Computed values

Within PET-MAD-S 1.6 (machine-learned potential), AlV₂ in Cmcm (remark: without LO-TO splitting) is found to have a highest zone-center phonon of 392 cm-1.
Cr₃MnW₂ in Amm2 was studied in HSE06, where its computed band gap equals 0.0 eV.
Within r²SCAN, 4H-SiC in P63mc (started as P63mc) is found to have a bulk modulus of 228 GPa. Experiment gives it a bulk modulus of 220 GPa (4H, 300 K).
Within rev-vdW-DF2, ScInN2 in I41/amd (+1.5% biaxial strain in the (001) plane) is found to have a computed band gap of 1.6 eV.
Within r²SCAN, Ba2LaS3 in P-3m1 is found to have a density of states within about 0.2 eV of the Fermi level of 0.333 states/eV per atom.
Within PET-OMat-S (machine-learned potential), Li₂NaI₃Br₆ in C2/m is found to have a highest zone-centre vibration of the computed cell of 207.1 cm⁻¹ and an energy of mixing from NaIBr2 and LiIBr2 in the R-3m structure of 0.217 meV/atom.
Co₃Ni₂ in R3̄m was studied in r²SCAN, where its magnetic moment equals 1.4 μB/atom. Measurements on Co0.6Ni0.4 (alloy, Fm-3m) find a saturation moment per atom of 1.33 μB.
Within HSE06, Cs4Mg2Cd2As3P in Fmm2 is found to have a volume of 31 Å³/atom.
HfSi₄C₅ in Cm was studied in r²SCAN, where its computed band gap equals 0.0 eV.
Within GW (G0W0 from r2SCAN), ordered In₀.₂₅Al₀.₇₅N in P3m1 is found to have a computed band gap of 2.9 eV.
Rb2PbCl6 in Fm-3m was studied in r²SCAN, where its density equals 3.597 g/cm³, its mean distance to the nearest neighbour equals 2.784 Å, its lattice constant a equals 10.29 Å and its mean distance from the Pb site to its 6 nearest neighbours equals 2.539 Å. Measurements on Rb2PbCl6 (Fm-3m) find a = 10.195 Å (experimental value quoted from earlier work).
NbV₃ in P4/mmm was studied in SevenNet-l3i5 (machine-learned potential) (remark: without LO-TO splitting), where its highest zone-center phonon equals 232 cm-1.
Within r²SCAN, Ge₂Si in I4̄m2 is found to have a lowest optical phonon at the zone centre (negative if imaginary) of 90.08 cm⁻¹, a mean lattice thermal conductivity at 300 K of 57.82 W/(m K), a lattice thermal conductivity across the c axis at 300 K of 62.97 W/(m K) and a mean lattice thermal conductivity at 300 K with a single isotope of each element of 68.43 W/(m K).
Within TASK, Pd₄S in P4̄2₁c (-1% axial strain in the [110] direction) is found to have a density of states within about 0.2 eV of the Fermi level of 0.477 states/eV per atom.
Within optB88-vdW, CsRbH2 in R3m is found to have a hole mass (harmonic mean over directions) of 0.836 m_e, a shear modulus (Hill average) of 7.92 GPa, a Young's modulus (Hill average) of 19.50 GPa, an elastic constant C11 of 22.12 GPa and an elastic constant C12 of 8.49 GPa.
Pb₂C in I4̄m2 was studied in PBEsol, where its formation energy equals 1.1 eV/atom.
Within r²SCAN, Zr2MoCN in C2 is found to have a formation energy of -0.9 eV/atom.
Mg2RuH6 in Fm-3m was studied in PBEsol, where its volume equals 8 Å³/atom.
MoVNb₂ in F4̄3m was studied in PET-OMAD-S (machine-learned potential) (remark: without LO-TO splitting), where its highest zone-center phonon equals 262 cm-1.
ordered Ge₀.₂₅Sn₀.₇₅S₁.₇₅Se₀.₂₅ in P3m1 was studied in mTASK, where its electron effective mass equals 0.59 m_e.
CoIr5 in P4/mmm was studied in PBEsol+DMFT, where its largest lasting moment of a d shell in the paramagnet equals 0.673 μB, its largest instantaneous moment of a d shell equals 1.621 μB and its mass enhancement of the quasiparticles equals 1.453.
Within r²SCAN, ordered In₀.₂₅Al₀.₇₅As₀.₂₅Sb₀.₇₅ in Cm ((001) plane strained biaxially by +1%) is found to have a volume of 29 Å³/atom.
Sn₂Cu in Fm3̄m (in the PdSn₂ lattice) was studied in vdW-DF2 (remark: doubtful), where its density of states within about 0.2 eV of the Fermi level equals 0.657 states/eV per atom and its mean Fermi velocity equals 9.165 10⁵ m/s.
Mo₃TiS₆Te₂ in P3m1 ((0001) plane strained biaxially by +3%) was studied in HSE06+D3(BJ), where its volume equals 19 Å³/atom.